compound	space group	method	volume [Å³/atom]	measured
LiCu2Zn	Fm-3m	PBEsol	12	-
RuNiSi4	P4/mmm	PBE	14	-
zinc-blende CdTe	F-43m	PET-MAD-S 1.6+D3(BJ) (machine-learned potential)	35	volume 34.01 Å³/atom (diffraction)
RhPt	P4/mmm	r²SCAN	15	-